DFT results

Cr2Te3 (dichromium tritelluride) in R-3, +3.6% uniaxial strain parallel to [0001] by HSE06 hybrid DFT → largest spin moment on one atom 3.197 μB; vs expt.: unstrained Cr2Te3 (P-31c): ordered moment = 2.1 μB (for Cr, neutron diffraction)
CdMgSe2 in P3m1 by DFT (PBE) (remark: without LO-TO splitting) → highest zone-center phonon 261 cm⁻¹
Ta2ReMoP4 in P3m1 by PET-OMat-S (machine-learned potential) → elastic constant C44 169.8 GPa, Poisson's ratio (Hill average) 0.261, longitudinal speed of sound in a polycrystal 5.923 km/s, transverse speed of sound in a polycrystal 3.370 km/s, elastic Debye temperature 451.2 K
BaCaCd2O4 in P4/mmm by DFT (PBEsol) → volume 16 Å³ per atom
Mo2S3Te, sheet, -1.5% biaxial strain in its plane by DFT (PBE) → ionization energy 5.2 eV
HfSi5N8 in F-43m by GFN1-xTB (tight binding) → volume 10 Å³ per atom
CoPd in P-6m2 by DFT (PBE) → density of states within about 0.2 eV of the Fermi level 0.988 states/eV per atom, mean Fermi velocity 3.415 10⁵ m/s, spin polarisation near the Fermi level -73.04 %, largest spin moment on one atom 1.937 μB; vs expt.: CoPd (alloy, Fm-3m): ordered moment = 2 μB (for Co, neutron diffuse scattering)
calcite-type zinc(II) carbonate by HSE06@PBE → calculated smallest direct gap 6.843 eV
W3MoS7Se in P3m1, ε_biax = -1% in the (0001) plane by PBE+D3(BJ) (remark: doubtful) → mean electronic relative permittivity 12.12
Sr4Co3ReO12 in P4/mmm by r2SCAN meta-GGA → magnetic moment 0.1 μB per atom
CsCl-type MgAg by DFT (PBEsol) → density of states within about 0.2 eV of the Fermi level 0.285 states/eV per atom, mean Fermi velocity 12.86 10⁵ m/s, shear modulus (Hill average) 30.90 GPa, Young's modulus (Hill average) 81.28 GPa, elastic constant C11 89.73 GPa, elastic constant C12 65.19 GPa; vs expt.: C11 = 85 GPa, C12 = 59.3 GPa (beta', single crystal, 77 K)
VTaC2 in P2/m by LAK (remark: doubtful: it includes the strain energy of another functional's geometry) → formation energy -0.6 eV per atom
Cs2WI6 in Fm-3m by DFT-LDA → density of states within about 0.2 eV of the Fermi level 0.957 states/eV per atom
Hg2Bi in P6/mmm by PET-OMAD-S (machine-learned potential) (remark: doubtful: it relaxed to a cell whose proportions differ from the given one's by over 8%; without LO-TO splitting) → highest zone-center phonon 86 cm⁻¹
WMo3Te8 in Pmm2, -1% uniaxial strain along [100] by rev-vdW-DF2 → volume 25 Å³ per atom
SnCdO2 in P4mm, using the SnZnO2 cell parameters by PBE0@PBE → calculated band gap 1.7 eV
TlAlPAs in Pmm2 by PET-OMat-S (machine-learned potential) → volume 26 Å³ per atom
Sr4As2O in I4/mmm, -1.5% uniaxial strain parallel to [110] by DFT (PBEsol) → volume 27 Å³ per atom
K3TaO8 in I-42m, ε_biax = -0.75% in the (001) plane by r²SCAN+D3(BJ)-ATM → electron effective mass 1.52 electron masses
TaNbMo2S8 in Pm, -3.6% uniaxial strain parallel to [010] by r²SCAN+D3(BJ) → volume 18 Å³ per atom
HgInGaTe4 in I-4 by r2SCAN meta-GGA (remark: doubtful) → static dielectric constant 14
La2S2Te in I4/mmm by DFT (PBE) (remark: doubtful) → electron effective mass 0.41 electron masses
Ti4In2CN in P-3m1, +1.5% uniaxial strain parallel to [11-20] by DFT-LDA → calculated band gap 0.0 eV
ScGaN2 in R-3m, -0.5% biaxial strain in the (10-10) plane by optB88-vdW → volume 11 Å³ per atom